rVV10 predicts that C22H4F8O2 (P-1, No. 2) (at p = 6 GPa) has a V/N of 9 Å³/atom. When C22H4F8O2 (P-1) at ambient pressure is measured, the volume is 11.08 Å³/atom (296 K, diffraction).

GGA-PBEsol gives MgRuCuZn (Pmmm) a V/N of 14 Å³/atom.

HSE predicts that K2AuCuSe2 (C2/m, No. 12) ((010)-plane biaxial strain: +0.75%) has a V/N of 33 Å³/atom.

GGA-PBEsol predicts that Mg10N4SeS3 (P1) has a V/N of 15 Å³/atom.